First-principles data

GAM predicts that Sc3Co4Si4 [Immm] has a N(E) within ~0.4 eV of EF of 0.715 states/eV per atom.
r²SCAN-L gives Pd2Pt7AuAg [Cm] ((010) biaxial strain, ε = +1%) a N(E) within ~0.4 eV of EF of 1.277 states/eV per atom.
HSE06 hybrid DFT gives Co2Cu5Ni5 [C2/m] (+1.5% biaxial strain in the (001) plane) (remark: doubtful: the average over energy may be far from the value at the Fermi level itself, and can even change the other way) a N(E) within ~0.4 eV of EF of 0.268 states/eV per atom.
r2SCAN meta-GGA predicts that ferberite (FeWO4) [P2/c] ((001) biaxial strain, ε = +0.75%) has a N(E) within ~0.4 eV of EF of 0.399 states/eV per atom, a spin polarization around the Fermi energy of -99.37 %, a largest atomic spin magnetic moment of 3.703 Bohr magnetons, a total energy per atom referenced to zero strain of 0.797 meV/atom and an avg. in-plane stress (+ = tension) of 2.019 GPa. In experiments on unstrained FeWO4 (P2/c), the ordered moment is 4.75 μB (for Fe, 30 K, neutron powder diffraction).
r2SCAN meta-GGA predicts that UAu2Sn [R-3m] (+1.5% axial strain in the [1-100] direction) has a N(E) within ~0.4 eV of EF of 0.537 states/eV per atom and a largest atomic spin magnetic moment of 2.405 Bohr magnetons.
SG4 gives Ba5Ga5Sn [P-6m2] ((0001) biaxial strain, ε = +3.6%) a N(E) within ~0.4 eV of EF of 0.418 states/eV per atom.
BEEF-vdW gives CoRuNi2 [Pm] a N(E) within ~0.4 eV of EF of 1.423 states/eV per atom, a spin polarization around the Fermi energy of -23.06 % and a largest atomic spin magnetic moment of 1.408 Bohr magnetons.
DFT (PBEsol) gives Sr8AgN4 [R-3m] a N(E) within ~0.4 eV of EF of 0.278 states/eV per atom.
DFT (PBEsol) gives KCoF3 [P4/mmm] a N(E) within ~0.4 eV of EF of 0.691 states/eV per atom and a largest atomic spin magnetic moment of 2.633 Bohr magnetons. Measurements on it find an ordered moment of 3.33 μB (powder, for Co, neutron diffraction).
HSE06 hybrid DFT gives Fe3CoNi8 [Cmmm] a N(E) within ~0.4 eV of EF of 0.204 states/eV per atom, a spin polarization around the Fermi energy of 8.79 % and a largest atomic spin magnetic moment of 3.468 Bohr magnetons.
HSE06 hybrid DFT gives Ag5PdAl9 [R3] ((10-10) biaxial strain, ε = +2.4%) a N(E) within ~0.4 eV of EF of 0.245 states/eV per atom.
DFT (PBEsol) predicts that Ti2TaNbCo4Al4 [Cm] (+1.5% biaxial strain in the (001) plane) has a N(E) within ~0.4 eV of EF of 0.757 states/eV per atom, a total energy per atom referenced to zero strain of 4.919 meV/atom and an avg. in-plane stress (+ = tension) of 3.810 GPa.